{"formula": "UPd5Al2", "sg": "Fmmm", "xc": "HSE06", "density of states within about 0.4 eV of the Fermi level [states/eV per atom]": 0.207, "spin polarisation near the Fermi level [%]": 5.19, "largest spin moment on one atom [μB]": 1.921}
{"formula": "TiWNi2Si2 (010)", "sg": "P2_1/m", "case": "7.2 Å film", "xc": "HISS", "remark": "doubtful: it includes the strain energy of another functional's geometry", "surface energy [J/m2]": 2.9}
{"formula": "Al2Se3", "sg": "Imm2", "experimental value": "Al2Se3 (Cc): volume 24.63 Å³/atom (diffraction)", "xc": "PBEsol", "volume [Å³/atom]": 25}
{"formula": "InGeGaTe3 (11-20)", "sg": "P3m1", "case": "6.3 Å film", "xc": "r2SCAN", "remark": "doubtful: it includes the strain energy of another functional's geometry", "surface energy [J/m2]": 0.3}
{"formula": "Ca2Y2Au3", "sg": "R-3m", "xc": "PBEsol", "density of states within about 0.4 eV of the Fermi level [states/eV per atom]": 0.718}
{"formula": "TiIrAl2", "case": "(100) film, about 8 Å thick, with Ge for the outermost Al", "xc": "r2SCAN", "calculated band gap [eV]": 0.0}
{"formula": "K2Ag2GeSe4", "sg": "Fddd", "case": "Rb substituting for K, 1 in 8", "xc": "r2SCAN", "remark": "doubtful", "lattice constant c [Å]": 22.03}
{"formula": "HfTaSnSe6", "sg": "P3m1", "case": "V substituting for Ta, 1 in 4", "xc": "BEEF-vdW", "remark": "doubtful: the average over energy may be far from the value at the Fermi level itself, and can even change the other way", "density of states within about 0.4 eV of the Fermi level [states/eV per atom]": 0.227, "spin polarisation near the Fermi level [%]": 25.24}
{"formula": "VMoMn4", "sg": "F-43m", "case": "point defect Vac_V⁰, 24-atom cell, from the pure elements", "xc": "LDA", "remark": "doubtful: it includes the strain energy of another functional's geometry", "formation energy [eV]": 3.7}
{"formula": "Ti3WRu4", "sg": "R-3m", "case": "point defect V_Ru⁰ (next to 7 Ti and 1 W), 32-atom cell, from the pure elements", "xc": "optB88-vdW", "remark": "doubtful: it includes the strain energy of another functional's geometry", "formation energy [eV]": 1.5}
{"formula": "Pd6AuIn5 (001)", "sg": "Immm", "case": "6.8 Å film", "xc": "r2SCAN", "work function [eV]": 4.5}
{"formula": "Ba2Se3 (010)", "sg": "Cmc2_1", "case": "17.6 Å film", "xc": "PBEsol", "mean distance to the nearest neighbour [Å]": 2.883, "distance between the film's outermost nuclei [Å]": 17.29, "shortest distance between two atoms [Å]": 2.456}
{"formula": "TiTaRuCo", "sg": "Pmmm", "xc": "WC", "density of states within about 0.4 eV of the Fermi level [states/eV per atom]": 0.831, "spin polarisation near the Fermi level [%]": 13.30, "largest spin moment on one atom [μB]": 1.268}
{"formula": "In6Al3GaP2As8", "sg": "C2", "xc": "GAM", "remark": "doubtful: it includes the strain energy of another functional's geometry", "formation energy [eV/atom]": 0.0}
{"formula": "MgScS2", "sg": "R-3m", "xc": "HSE06", "density of states within about 0.4 eV of the Fermi level [states/eV per atom]": 0.342}
{"formula": "Ba4Zn3", "sg": "R-3m", "case": "point defect V_Zn⁰ (8-fold site), 28-atom cell", "xc": "r2SCAN", "mean outward shift of the defect site's first shell of neighbours [Å]": 0.055, "largest shift of a host atom [Å]": 0.057}